Simulation summary

formula; symmetry; theory; result; measured
RbGdP2S6; No. 2; r2SCAN+rVV10; magnetic polarization J 0.34 T; -
Ni5CuAl6; No. 65; DFT-r2SCAN; "400–700 nm absorption cross section per volume of a sphere in water in the small-particle limit 17 μm²/μm³; 700–1350 nm absorption cross section per volume of a sphere in water in the small-particle limit 11 μm²/μm³"; -
LaMg10Pd2; Fmmm; DFT-r2SCAN; "mean atoms-in-molecules (AIM) basin volume for La 28.8 Å³; mean atoms-in-molecules (AIM) basin volume for Mg 14.3 Å³; mean atoms-in-molecules (AIM) basin volume for Pd 44.0 Å³"; -
Ba2MgRh4Sn3; No. 115; DFT-r2SCAN; volume 23 Å³ per atom; -
CaIr2Ga2; No. 139; DFT-r2SCAN; computed band gap including spin-orbit coupling 0.00 eV; -
CoMnP4O12; C2/c; r2SCAN+U shifted to the HSE06 gap; "static index of refraction (electronic only) 1.62; optical dielectric constant 2.62; real part of the complex refractive index at 589 nm 1.63; static electronic birefringence 0.026; birefringence at 589 nm 0.027; Abbe coefficient 74"; -
Sr3In4Al2; No. 12; DFT-r2SCAN; "C11 73.7 GPa; C12 26.6 GPa; C13 13.9 GPa; C22 91.5 GPa; C23 24.9 GPa; C33 72.1 GPa"; -
Ba3Dy2O5Cl2; No. 139; DFT-r2SCAN; "mean atoms-in-molecules (AIM) basin volume for Ba 25.2 Å³; mean atoms-in-molecules (AIM) basin volume for Dy 13.4 Å³; mean atoms-in-molecules (AIM) basin volume for O 15.8 Å³; mean atoms-in-molecules (AIM) basin volume for Cl 31.1 Å³"; -
ZrNi4Au; No. 216; DFT-r2SCAN; "principal EFG component V_zz at the Zr site 0.00 ×10²¹ V/m²; principal EFG component V_zz at the Ni site -1.13 ×10²¹ V/m²; electric field gradient asymmetry η at the nickel nucleus 0.00; modulus of the nickel nuclear quadrupole coupling e²Qq/h 4.44 MHz; highest nuclear quadrupole resonance frequency of nickel 2.22 MHz; principal EFG component V_zz at the Au site 0.00 ×10²¹ V/m²"; -
LaYMg17; No. 160; DFT-r2SCAN; "C11 84.5 GPa; C12 22.2 GPa; C13 16.6 GPa; C33 86.2 GPa; C44 29.9 GPa; C14 -2.2 GPa"; -
MgIn2Sn6; No. 12; DFT-r2SCAN; "mean atoms-in-molecules (AIM) basin volume for Mg 8.5 Å³; mean atoms-in-molecules (AIM) basin volume for In 31.2 Å³; mean atoms-in-molecules (AIM) basin volume for Sn 38.0 Å³"; -
RbSrMnBr5; No. 15; r2SCAN+U+rVV10; "principal EFG component V_zz at the Rb site 4.05 ×10²¹ V/m²; electric field gradient asymmetry η at the rubidium nucleus 0.30; modulus of the rubidium nuclear quadrupole coupling e²Qq/h 13.1 MHz; highest nuclear quadrupole resonance frequency of rubidium 6.63 MHz; principal EFG component V_zz at the Sr site -5.79 ×10²¹ V/m²; electric field gradient asymmetry η at the strontium nucleus 0.11"; -
Th6PdSb2; No. 189; r2SCAN+rVV10; density of states at the Fermi level with spin-orbit coupling 0.88 per eV per atom; -
Rh2ZnSn; No. 123; DFT-r2SCAN; interband ε_2 averaged over 800–2500 nm 22; -
Ni5Rh4; No. 139; DFT-r2SCAN; "spectral reflectance R(λ) at 450 nm 69 %; spectral reflectance R(λ) at 550 nm 72 %; spectral reflectance R(λ) at 633 nm 71 %; spectral reflectance R(λ) at 650 nm 71 %"; -
RaCrF4; No. 140; r2SCAN+U; "computed lowest direct bandgap 3.37 eV; computed band gap including spin-orbit coupling 3.28 eV"; -
TlCd3(CO3)4; R32; DFT-r2SCAN; "average Tl Bader charge 1.25 e; average Cd Bader charge 1.46 e; average C Bader charge 2.37 e; average O Bader charge -1.26 e"; -
NiPt2Zn3; P-3m1; DFT-r2SCAN; "mean atoms-in-molecules (AIM) basin volume for Ni 12.1 Å³; mean atoms-in-molecules (AIM) basin volume for Pt 18.7 Å³; mean atoms-in-molecules (AIM) basin volume for Zn 10.3 Å³"; -
Ni2Ru2Rh7; No. 2; DFT-r2SCAN; net magnetization 0.2 μ_B/atom; -
CsGd2Ag3Te5; No. 63; r2SCAN+rVV10; average electron effective mass 1.00 mₑ; -
2H-MoS2; P63/mmc; r2SCAN+rVV10 shifted to the HSE06 gap; "static index of refraction (electronic only) 3.45; optical dielectric constant 11.9; real part of the complex refractive index at 589 nm 4.58; static electronic birefringence 0.812; birefringence at 589 nm 2.047; photon energy at which the direct absorption coefficient reaches 1 μm⁻¹ 2.12 eV"; refractive index 4.7 (hexagonal, at 589 nm, single value for anisotropic crystal), electronic permittivity 6.25 (2H, single crystal, along c, 298 K, infrared reflectance), size of the birefringence 1.34 (layered, uniaxial, at 1550 nm, optically negative, spectroscopic ellipsometry)
Cd3BeS4; No. 215; DFT-r2SCAN; average electron effective mass 0.22 mₑ; -
LaNi5In; No. 194; DFT-r2SCAN; "5s orbital population per In atom (occupied states) 1.2; occupied In 5s band center relative to the Fermi level -6.27 eV; 5p orbital population per In atom (occupied states) 2.3; occupied In 5p band center relative to the Fermi level -3.24 eV"; -
AcB12H12; P31c; DFT-r2SCAN; density of states at the Fermi level with spin-orbit coupling 0.19 per eV per atom; -